DFT results

1. ZrTiSnSe6 [P3m1]: HSE06+D3(BJ) volume 23 Å³ per atom
2. SnGe [C2/m]: DFT-r2SCAN volume 29 Å³ per atom
3. monoclinic Ga2PN [No. 8]: DFT-r2SCAN volume 15 Å³ per atom
4. rhombohedral AlCl3 (aluminum chloride) [No. 148]: DFT (LDA) volume 21 Å³ per atom; vs measured: AlCl3 (C2/m): volume 22.09 Å³/atom (diffraction)